First-principles data

VFe3 in I4/mmm by PET-OMat-S (machine-learned potential) → volume per atom 12 Å³ per atom
La<sub>4</sub>ZnAg<sub>2</sub>Ga in R3m, R3m order with 75% unlike pairs by BEEF-vdW (remark: doubtful: it includes the strain energy of another functional's geometry) → total energy with respect to the R-3m configuration with 100% unlike-atom pairs -3.807 meV/atom
Fe<sub>3</sub>GaAl<sub>2</sub> in P4/mmm by GGA-PBEsol → stiffness matrix element C13 153.0 GPa, stiffness matrix element C33 272.2 GPa, stiffness matrix element C44 149.8 GPa, Poisson's ratio ν<sub>H</sub> in the Hill approximation 0.272, polycrystalline longitudinal sound velocity 6.885 km s⁻¹, transverse wave speed c<sub>T</sub> in a polycrystalline solid 3.856 km s⁻¹
CdMoF<sub>6</sub> in R-3, -1.6% biaxial strain in the (0001) plane by PET-OMat-S (machine-learned potential) (remark: doubtful: it relaxed to a cell whose proportions differ from the given one's by over 8%) → volume per atom 17 Å³ per atom
SnGeTe4, sheet by GGA-PBEsol (remark: doubtful) → DOS near E<sub>F</sub> (about ±0.2 eV) 0.558 states/eV per atom
SbAlCl<sub>6</sub> in C2/m, +1% biaxial strain in the (010) plane, other dimensions held by r2SCAN50 → theoretical VBM–CBM gap 7.1 eV
UIn<sub>3</sub> in Pm-3m by HSE (remark: not the ground state) → stiffness matrix element C44 45.26 GPa, largest local spin magnetic moment μ<sub>spin</sub> 2.654 μ_B, Poisson's ratio ν<sub>H</sub> in the Hill approximation 0.238, polycrystalline longitudinal sound velocity 3.582 km s⁻¹, transverse wave speed c<sub>T</sub> in a polycrystalline solid 2.100 km s⁻¹, θ<sub>D</sub>^el 236.5 K [measured: ordered moment 1 μB (for U), Debye temperature 174 K (AuCu3 type, powder, 0 K, calorimetric, approximate, not corrected for antiferromagnetic contribution, low-temperature specific heat)]
fluorite-type nickel disilicide, -0.75% biaxial strain in the (001) plane by GFN1-xTB (tight binding) (remark: without LO-TO splitting) → maximum zone-center phonon frequency (no LO-TO splitting) 198 1/cm
TiNiCo2 in P4/mmm by RPA@PBEsol (remark: doubtful: it includes the strain energy of another functional's geometry) → formation enthalpy -0.3 eV per atom
Zn<sub>4</sub>Cu<sub>3</sub> in I4/mmm by GGA-PBEsol → DOS near E<sub>F</sub> (about ±0.2 eV) 0.225 states/eV per atom
W6Mo3Cr3C7N5 in P1 by r²SCAN → largest W–ligand distance in the first coordination shell 2.253 Å
Y<sub>3</sub>IrAl<sub>3</sub>SnGe in P-6, -1.5% uniaxial strain along [11-20] by HISS → theoretical VBM–CBM gap 0.0 eV
Pb<sub>2</sub>TeSe<sub>6</sub> in P-31m by DFT-LDA (remark: doubtful: it includes the strain energy of another functional's geometry) → formation enthalpy -0.1 eV per atom
Sr3RuO6 in R-3 by GGA-PBEsol → formation enthalpy -2.2 eV per atom
Ga<sub>4</sub>NP<sub>2</sub>As in P3m1 by GGA-PBEsol → volume per atom 18 Å³ per atom
Pb2CoTeO6 in R-3, +2.4% uniaxial strain along [0001] by r²SCAN → magnetic moment 0.3 μB per atom
thiophosphoryl fluoride in Pmn2<sub>1</sub> by r2SCAN+D3(BJ) → electron band mass 0.63 mₑ
W3SnSe8 in P-6m2 by r²SCAN (remark: doubtful: it includes the strain energy of another functional's geometry) → formation enthalpy -0.4 eV per atom
PtCoAl in C2/m by EAM (force field) → volume per atom 14 Å³ per atom
Sr<sub>2</sub>MgBr<sub>6</sub> in C2/m by rev-vdW-DF2 → bulk modulus B<sub>0</sub> 25 GPa
NbAu<sub>2</sub> in P6/mmm by vdW-DF3-opt2 → DOS near E<sub>F</sub> (about ±0.2 eV) 0.337 states/eV per atom, mean Fermi velocity ⟨v<sub>F</sub>⟩ 5.740 10⁵ m/s
K<sub>6</sub>H<sub>2</sub>ClF<sub>3</sub> in Cm by WC → theoretical lowest direct band-gap energy E<sub>dir</sub> 3.507 eV
MnCo7 in Fm-3m, at 3 GPa by r²SCAN → theoretical VBM–CBM gap 0.0 eV
Sn3Ge3Cl16 in P1 by rev-vdW-DF2 → theoretical lowest direct band-gap energy E<sub>dir</sub> 1.597 eV
Ta5WMn4 in P4/mmm, at 3 GPa by r²SCAN → change in cell volume -1.162 %
BaBiCuS<sub>3</sub> in Cmcm, on the lattice of BaYCuS3 by r²SCAN → mean distance to the closest neighbouring atom 2.557 Å, ⟨d⟩ from the Bi site to its 6 NNs 2.781 Å
InGaS<sub>3</sub> in P6<sub>1</sub>, at 1.5 GPa by HSE → lattice constant a 6.681 Å, c-axis lattice parameter 17.91 Å, crystal density 4.040 g/cm^3, mean distance to the closest neighbouring atom 2.301 Å, smallest first-neighbour distance of sulfur 2.245 Å, largest S–ligand distance in the first coordination shell 2.691 Å [measured: InGaS3 (hexagonal, P65) at ambient pressure: a = 6.6, c = 17.9 Å (single crystal, 100 K, single-crystal X-ray diffraction)]
C<sub>10</sub>H<sub>8</sub>N<sub>2</sub>S in P-1, at 3 GPa by r2SCAN+D3(BJ)-ATM → volume per atom 9 Å³ per atom [measured: C10H8N2S (P-1) at ambient pressure: volume 10.49 Å³/atom (120 K, diffraction)]
Ba<sub>3</sub>Mg<sub>4</sub>Zn<sub>2</sub>Sb<sub>6</sub> in P31m, -1.6% uniaxial strain along [11-20] by r²SCAN → theoretical lowest direct band-gap energy E<sub>dir</sub> 0.986 eV
ScO2 in I41/amd by r²SCAN → formation enthalpy -2.6 eV per atom
tetradymite-type Bi<sub>2</sub>Se<sub>2</sub>Te by r2SCAN+D3(BJ) → volume per atom 31 Å³ per atom [measured: volume 29.43 Å³/atom (diffraction)]
HfZrV<sub>6</sub>Ge<sub>4</sub> in Amm2, -1.2% biaxial strain in the (001) plane by HSE → volume per atom 15 Å³ per atom